Computed values

Fe4Co2NiIr (space group P4/mmm) / DFT (r2SCAN) / volume: 12.1 Å³ per atom
CsMo3O9 (space group C2/m) / r2SCAN+rVV10 / volume: 14.9 Å³ per atom [measured: volume 15.06 Å³/atom (diffraction)]
CsAgCu2Se2 (space group P-31m) / DFT-PBE / volume: 33.0 Å³ per atom
trigonal CoCuSb₂ (space group P3̄m1) / DFT (r2SCAN) / volume: 17.8 Å³ per atom
rhombohedral TiNbO₂ (space group R3̄m) / DFT (r2SCAN) / volume: 11.8 Å³ per atom
tetragonal Sr₃La₂Al₂O₇(O₂)₂ (space group I4/mmm) / DFT (r2SCAN) / volume: 12.9 Å³ per atom
monoclinic U₂C₂As (space group C2/m) / DFT (r2SCAN) / volume: 17.8 Å³ per atom
rhombohedral SmCd₃ (space group R3̄m) / DFT (r2SCAN) / volume: 24.4 Å³ per atom
TiCu4Be (space group Cmc21) / DFT (r2SCAN) / volume: 11.7 Å³ per atom
monoclinic LuBi(BO₃)₂ (space group Pc) / DFT-PBEsol / volume: 11.9 Å³ per atom
GdRh3 (space group P63/mmc) / DFT (r2SCAN) / volume: 17.2 Å³ per atom
hexagonal KPbP (space group P6₃mc) / r2SCAN+rVV10 / volume: 30.6 Å³ per atom